Calculated properties

formula	space group	case	functional	mean atomic volume [A^3/atom]	observed
S1 Se1 Zr1	C2/m	-	PET-OMat-S+D3(BJ) (machine-learned potential)	23	-
cristobalite-type BAsO$_4$	-	-	PET-MAD-S 1.6+D3(BJ) (machine-learned potential)	11	volume 11.26 Å³/atom (diffraction)
Fe1 O4 Ta1	P2/c	-	r2SCAN	11	-
B2 MgLi	-	-	PET-OMAD-S (machine-learned potential)	20	-
Mg1 Sb2 Sn1	R3m	-	r2SCAN	35	-
Al3 Cu1 Ni1	P$\bar{3}$m1	-	SevenNet-l3i5 (machine-learned potential)	14	-
In1 N1	-	-	MACE-MPA-0 (machine-learned potential)	16	volume 15.39 Å³/atom (diffraction)
ordered Ta$_{0.4}$Nb$_{0.6}$C	R$\bar{3}$m	-	LDA	11	-
Pb6 S5 Se1	C2/m	-	PET-OMat-S (machine-learned potential)	28	-
ordered Ta$_{0.5}$Nb$_{0.5}$Ru	I4/mmm	-	PBE	16	-
Sn5Ge3	P-43m	+2.4% biaxial strain in the (001) plane	GFN1-xTB (tight binding)	30	-
Cd2HgS3	I-4m2	-	PBE	26	-
GeSiCSn	P3m1	+2.4% uniaxial strain along [0001]	PBE+D3(BJ)	19	-
B1 ScN	-	(111) plane strained biaxially by +1%	PBEsol	11	unstrained ScN (Fm-3m): volume 11.46 Å³/atom (diffraction)
Br2 Cs2 F4 Zr1	P4/mmm	-	PET-MAD-S 1.6 (machine-learned potential)	25	-
Ge4 Hf1 N8 Si1	R3m	-	PBEsol	10	-
Mo1 S1 Se3 W1	P3m1	-	PBE+D3(BJ)	19	-
CuAu-ordered Ga$_{0.5}$Al$_{0.5}$As	-	-	PET-OMAD-S (machine-learned potential)	23	-
Ge2 Hf1 O8 Sn1	Cmm2	(001) plane strained biaxially by +1.5%	PBEsol	11	-
O4 Si1 Ti1	Cmmm	(001) plane strained biaxially by -2%	PBE	9	-
NaCl-type GdS	-	(11$\bar{2}$0) plane strained biaxially by +1.5%	SevenNet-0 (machine-learned potential)	22	-
matlockite-type SrFBr	-	-	PET-OMAD-S (machine-learned potential)	21	-
La1 Y1	P$\bar{6}$m2	at 2 GPa	LDA	30	-
C6 Si5 Sn1	P3m1	at 4.5 GPa	r2SCAN	11	-
ordered Zr$_{0.5}$Ti$_{0.5}$O$_2$	Cmmm	(001) plane strained biaxially by -1%	PET-OMAD-S+D3(BJ) (machine-learned potential)	11	-
Co1 Mn1 Ni1 W1	Fmmm	(001) plane strained biaxially by -0.75%	r2SCAN	11	-
Ge1 Mg1 O6 Ti2	R3	-	PBEsol	11	-
B6 Mg2 Ti1	Cmmm	-	PBE	9	-
Ge2 Ru1 Sc1	Fm$\bar{3}$m	-	PBE	16	-
F6 In1 Na3	Fm$\bar{3}$m	at 10 GPa	MACE-MPA-0+D3(BJ) (machine-learned potential)	13	-
K1 Li1 Te1	P4/nmm	(001) plane strained biaxially by -1.5%	LDA	27	unstrained K1 Li1 Te1 (P4/nmm): volume 30.12 Å³/atom (diffraction)
alpha-LiFeO2-type LiInO$_2$	-	-	r2SCAN	11	-